Simulation summary

PBEsol gives rhombohedral AuCuF$_6$ (space group R$\bar{3}$) a volume of 13.9 Å³/atom. r2SCAN gives trigonal RbTlZn$_2$Sb$_2$ (space group P$\bar{3}$m1) a volume of 31.6 Å³/atom. r2SCAN gives Co3PtPd (space group R3m) a volume of 12.8 Å³/atom. revTPSS predicts that tetragonal Hf$_2$SiGeO$_8$ (space group I$\bar{4}$m2) has a volume of 11.2 Å³/atom. PET-MAD-S 1.6 (machine-learned potential) gives Sc2Bi2TeSe (space group P4mm) a volume of 26.3 Å³/atom. PBEsol predicts that chalcopyrite CuInSe$_2$ has a volume of 24.1 Å³/atom. Measurements on it find a volume of 24.24 Å³/atom (diffraction). PBEsol predicts that monoclinic Sn$_2$Te$_5$ (space group C2/m) has a volume of 33.1 Å³/atom. HSE06 predicts that cubic Cs$_2$RbCrF$_6$ (space group Fm$\bar{3}$m) has a volume of 19.8 Å³/atom.